r2SCAN+U gives Ba8Ca7HgMo8F56 (space group P1) a volume per atom of 15.1 Å³/atom. r2SCAN+rVV10 predicts that Cd3InSbTe3 (space group R3m) has a volume per atom of 34.8 Å³/atom. r2SCAN gives Al31S (space group P4mm) (NSP calculation) a volume per atom of 16.1 Å³/atom. r2SCAN gives Ac2Ni2Hg (space group Cmmm) a volume per atom of 25.2 Å³/atom. Experimentally, Pu5Ir3 (I4/mcm) has a volume of 21.70 Å³/atom (diffraction). r2SCAN gives Pu5Ir3 (space group I4/mcm) a volume per atom of 22.4 Å³/atom. r2SCAN+rVV10 predicts that Sc5Se7 (space group P-1) has a volume per atom of 23.0 Å³/atom. r2SCAN gives Ti32C16PN16 (space group Cm) (NSP calculation) a volume per atom of 9.9 Å³/atom. revTPSS gives Sr4Pd5Zn3 (space group P-6m2) a volume per atom of 23.3 Å³/atom. Experimentally, AgBiSCl2 (Cmcm) has a volume of 24.02 Å³/atom (diffraction). optB86b-vdW predicts that AgBiSCl2 (space group Cmcm) has a volume per atom of 23.9 Å³/atom. r2SCAN+rVV10 gives VMo2O8 (space group C2/m) a volume per atom of 12.9 Å³/atom. When Ag3AuTe2 (I4132) is measured, the volume is 23.30 Å³/atom (diffraction). r2SCAN+rVV10 gives Ag3AuTe2 (space group I4132) a volume per atom of 23.2 Å³/atom. r2SCAN+U gives La3TmCu28O48 (space group Fm-3) a volume per atom of 9.7 Å³/atom. r2SCAN predicts that CrMn6Ge6 (space group P6/mmm) has a volume per atom of 14.1 Å³/atom. r2SCAN gives Mn6Co5Ga (space group Cm) a volume per atom of 11.9 Å³/atom. r2SCAN+rVV10 gives MgHgSe2 (space group P-4m2) a volume per atom of 27.4 Å³/atom. r2SCAN predicts that Rb4HgP2 (space group R-3m) has a volume per atom of 40.2 Å³/atom. HSE06 predicts that MgBe15Ge16P32 (space group P-4) has a volume per atom of 17.7 Å³/atom. r2SCAN+rVV10 gives RbNaCdO2 (space group I-4m2) a volume per atom of 18.1 Å³/atom. PBEsol predicts that BiAlTeO6 (space group P312) has a volume per atom of 12.5 Å³/atom. r2SCAN+rVV10 predicts that (C5H9N4)(CH3O3S)·H2O (space group P-1) has a volume per atom of 9.3 Å³/atom. In experiments on BaBe2Si2O7 (Pmn21), the volume is 11.16 Å³/atom (293 K, diffraction). r2SCAN predicts that BaBe2Si2O7 (space group Pmn21) has a volume per atom of 11.2 Å³/atom. In the lab, ScGa2 (Imma) shows a volume of 18.06 Å³/atom (diffraction). r2SCAN+rVV10 predicts that ScGa2 (space group Cmmm) has a volume per atom of 17.5 Å³/atom. r2SCAN gives SrPdCu (space group Imma) a volume per atom of 19.4 Å³/atom. r2SCAN predicts that BaPbTi2O6 (space group I4mm) has a volume per atom of 13.0 Å³/atom.